Calculated properties

| formula | space group | functional | V/N [Å3/atom] | experiment |
|---|---|---|---|---|
| Hf3ZrO8 | I-42m, #121 | PET-OMAD-S (machine-learned potential) | 10.9 | - |
| zinc-blende gallium(III) nitride | F-43m, #216 | DFT (PBE) | 11.8 | GaN (P63mc): volume 11.52 Å³/atom (diffraction) |
| Mn | P4132 | MEAM (force field) | 12.6 | Mn (I-43m): volume 12.20 Å³/atom (diffraction) |
| gallium(III) arsenide | - | PBE+D3(BJ) | 23.2 | volume 22.59 Å³/atom (diffraction) |
| PdPtF6 | R-3 | PET-MAD-S 1.6 (machine-learned potential) | 13.6 | volume 13.11 Å³/atom (diffraction) |
| In3GaSb2P2 | Cmm2, #35 | DFT (PBEsol) | 28.3 | - |
| SnSi2Ge3 | Pmn21 | GFN1-xTB (tight binding) | 24.5 | - |
| silicon-III | - | DFT (PBE) | 18.4 | volume 18.26 Å³/atom (diffraction) |
| GeSiO4 | P-421m | DFT-LDA | 8.3 | - |
| silicon carbide | Iba2, #45 | GFN1-xTB (tight binding) | 10.8 | SiC (R3m): volume 10.35 Å³/atom (diffraction) |
| hexagonal lanthanum(III) bromide | - | DFT (PBEsol) | 30.3 | volume 30.98 Å³/atom (diffraction) |
| 24H-cadmium(II) iodide | P3m1, #156 | CHGNet 0.3.0+D3(BJ) (machine-learned potential) | 35.8 | volume 35.47 Å³/atom (diffraction) |
| cubic antiperovskite Ca3GeO | Pm-3m, #221 | DFT (PBE) | 21.5 | volume 21.14 Å³/atom (diffraction) |
| ZrSeS2 | Pm, #6 | DFT-LDA | 21.1 | - |
| antifluorite lithium sulphide | Fm-3m, #225 | MS2 | 15.2 | volume 15.62 Å³/atom (diffraction) |
| BaPb3Ti4O12 | I4mm, #107 | DFT (PBE) | 14.2 | - |